First-principles data

magnesium tin nitride (MgSnN2) in I41/amd by HSE06 -> computed E_g^dir 3.213 eV, hole effective mass (harmonic mean over directions) 0.814 mₑ, modulus of rigidity (Hill average) 135.8 GPa, Hill-averaged Young's modulus 324.3 GPa, single-crystal elastic constant C11 318.8 GPa, single-crystal elastic constant C12 113.3 GPa [experimental value: MgSnN2 (alloy, Fm-3m): band gap = 2.3 eV]
theta-Al2O3 in C2/m, at 6 GPa by HSE06 -> computed E_g^dir 7.176 eV [experimental value: Al2O3 (R-3c) at ambient pressure: band gap = 8.8 eV]
TiTaNb4N6 in P-6m2 by PET-MAD-S 1.6 (machine-learned potential) -> V/N 10.5 Å3/atom
ScIn3O6 in P-6m2 by r²SCAN -> heat of formation -2.28 eV per atom
RbK3O2 in P-4m2 by PBEsol -> Θ_D (elastic) 240.6 K
CuAgGa2Br8 in C2 by r²SCAN -> heat of formation -0.92 eV per atom
YSc3Ag4 in P4/mmm by r²SCAN -> mass density 6.502 g/cm^3, ⟨d_NN⟩ 2.975 angstrom, lattice parameter along the a axis 4.896 angstrom, lattice parameter c 6.981 angstrom, mean distance between the silver site and the 14 closest atoms 3.207 angstrom
BaCaAsF in P4/nmm by HSE06 -> min. optical phonon freq. at Γ (imag. as negative) 35.55 cm⁻¹
SrMg2BiSb in Cmcm by SCAN+rVV10 (remark: doubtful: the cell and its end members may not have kept one structure) -> formation energy referenced to the I4/mmm phases of SrMg2Bi2 and SrMg2Sb2 3.087 meV per atom
ordered W0.5Mo0.5Ru2Ir in Amm2 by PBEsol -> min. optical phonon freq. at Γ (imag. as negative) 110.8 cm⁻¹, e-ph coupling constant 0.316, conduction-electron mean free path at 300 K 9.284 nm
Ti4PdAg3 in P4/mmm by AM05 (remark: doubtful: it includes the strain energy of another functional's geometry) -> heat of formation -0.09 eV per atom
MoRu2Cu in P4/mmm by HISS -> computed band-gap energy 0.00 eV
PbZn3S3Te in P3m1 by r2SCAN+rVV10 -> electron band mass 0.83 mₑ
ordered In0.5Ga1.5CuO3 in C2/m by N12 -> V/N 11.6 Å3/atom
La2Ag3Ga in Cm by r²SCAN -> ρ(300 K) 66.5 μΩ·cm
B2Al4Sb5As in P3m1 by PBEsol -> heat of formation 0.15 eV per atom
ordered LiIn0.5Ga0.5Se2 in I-4, under uniaxial strain of +3% in the [001] direction, other dimensions fixed by PBEsol -> ε_s 9.1
SrIr2O6 in P-31m by BLYP -> magnetic moment 0.07 Bohr magnetons per atom
Sc2Si in P-62m by PBEsol -> computed band-gap energy 0.00 eV
Ba2InO3F in P4/nmm by PBEsol (remark: without LO-TO splitting) -> highest optical phonon frequency at Γ 579 cm⁻¹
Cs3F2Br in P-3m1, -3% (10-10) biaxial strain by r²SCAN -> lattice parameter c 10.96 angstrom, mass density 4.461 g/cm^3, ⟨d_NN⟩ 3.084 angstrom, shortest Cs–neighbor distance in the first coordination shell 2.999 angstrom, longest Cs–neighbour distance in the first coordination sphere 3.100 angstrom, out-of-plane strain ε_⊥ for the (10-10) orientation 3.513 %
IrIn2 in I4/mcm by LDA (VWN) (remark: doubtful) -> average DOS within approximately ±0.2 eV of the Fermi level 0.543 states/eV per atom
HfZr2SiO8 in I-42m, at 20 GPa by r²SCAN (remark: without LO-TO splitting) -> highest optical phonon frequency at Γ 914 cm⁻¹
Cd3Ir2Ag in P4/mmm by r2SCAN-L -> computed band-gap energy 0.00 eV